Computed values

Crystal	Symmetry	System	experimental value	Method	Result
Co4Ag5Sn3	P3m1, #156	-	-	DFT-PBEsol	density 10.04 g/cm³; mean distance to the nearest neighbour 2.594 Å; lattice constant a 4.414 Å; lattice constant c 11.09 Å; mean distance from the Co site to its first shell of neighbours 2.804 Å
Zn6S3Se2Te	P4/mmm, #123	-	-	DFT-PBE	density 5.649 g/cm³; mean distance to the nearest neighbour 2.586 Å; lattice constant a 3.769 Å; lattice constant c 16.02 Å; mean distance from the Zn site to its 6 nearest neighbours 2.667 Å
MgLaHg2	Fm-3m, #225	-1% uniaxial strain parallel to [110]	-	DFT-PBE	density 9.110 g/cm³; mean distance to the nearest neighbour 3.203 Å; shortest distance from La to its first shell of neighbours 3.217 Å; longest distance from La to its first shell of neighbours 3.225 Å; mean transverse strain 0.359 %
NbC	P-6m2, #187	-	NbC (Fm-3m): density 7.78 g/cm³ (theoretical density)	DFT-PBEsol	density 7.715 g/cm³; mean distance to the nearest neighbour 2.254 Å; lattice constant a 3.022 Å; lattice constant c 2.855 Å; mean distance from the Nb site to its 6 nearest neighbours 2.254 Å
SnZnSSe	R3m, #160	-	-	DFT-PBEsol	density 5.124 g/cm³; mean distance to the nearest neighbour 2.510 Å; lattice constant a 3.840 Å; lattice constant c 22.47 Å; mean distance from the Zn site to its 6 nearest neighbours 2.822 Å
WMo3S8	P-6m2, #187	-	-	rVV10	density 5.439 g/cm³; mean distance to the nearest neighbour 2.438 Å; lattice constant a 3.216 Å; lattice constant c 24.82 Å; mean distance from the S site to its 3 nearest neighbours 2.438 Å
ZnO	P42/mmc, #131	-	ZnO (zincite, P63mc): density 5.68 g/cm³ (from specific gravity)	DFT-PBEsol	density 5.672 g/cm³; mean distance to the nearest neighbour 2.004 Å; lattice constant a 2.982 Å; lattice constant c 5.357 Å; mean distance from the Zn site to its 4 nearest neighbours 2.004 Å
hexagonal Gd2O3	P-3m1, #164	-	Gd2O3 (cubic, Ia-3): density 7.41 g/cm³	DFT-PBEsol	density 8.691 g/cm³; mean distance to the nearest neighbour 2.297 Å; lattice constant a 3.702 Å; lattice constant c 5.834 Å; mean distance from the Gd site to its first shell of neighbours 2.316 Å
Ni2HgSe3	P-3m1, #164	-	-	DFT-PBE	density 7.786 g/cm³; mean distance to the nearest neighbour 2.418 Å; lattice constant a 7.104 Å; lattice constant c 5.415 Å; mean distance from the Ni site to its first shell of neighbours 2.367 Å
Ge2ZrTiO6	Amm2	-	-	DFT-PBE	density 4.569 g/cm³; mean distance to the nearest neighbour 1.942 Å; lattice constant a 3.883 Å; lattice constant b 7.861 Å; lattice constant c 9.058 Å; mean distance from the Ge site to its 8 nearest neighbours 2.606 Å
TiSiO4	Pmma, #51	-	-	DFT (r2SCAN)	density 1.900 g/cm³; mean distance to the nearest neighbour 1.675 Å; lattice constant a 5.441 Å; lattice constant b 5.638 Å; lattice constant c 7.972 Å; mean distance from the Ti site to its 4 nearest neighbours 1.798 Å
Gd2GaAlO6	Cm, #8	-	-	DFT-PBEsol	density 6.361 g/cm³; mean distance to the nearest neighbour 1.944 Å; lattice constant a 12.76 Å; lattice constant b 3.633 Å; lattice constant c 5.721 Å; β of the conventional cell 93.36 °
ScBr2	Fm-3m	-	-	DFT-PBEsol	density 4.584 g/cm³; mean distance to the nearest neighbour 2.888 Å; lattice constant a 6.670 Å; mean distance from the Br site to its 4 nearest neighbours 2.888 Å
Ta2VN3	R32, #155	-	-	DFT (LDA)	density 12.91 g/cm³; mean distance to the nearest neighbour 2.140 Å; lattice constant a 4.936 Å; lattice constant c 8.320 Å; mean distance from the V site to its 6 nearest neighbours 2.151 Å
Nb2CoFeS2	Pm, #6	-	-	DFT-PBE	density 6.724 g/cm³; mean distance to the nearest neighbour 2.351 Å; lattice constant a 4.944 Å; lattice constant b 3.295 Å; lattice constant c 5.949 Å; β of the conventional cell 111.7 °
InF3	R-3c, #167	-	density 4.39 g/cm³ (hexagonal, 298 K), a = 5.41, c = 14.377 Å (diffraction)	DFT-PBEsol	density 4.750 g/cm³; mean distance to the nearest neighbour 2.084 Å; lattice constant a 5.345 Å; lattice constant c 14.56 Å; mean distance from the In site to its 6 nearest neighbours 2.084 Å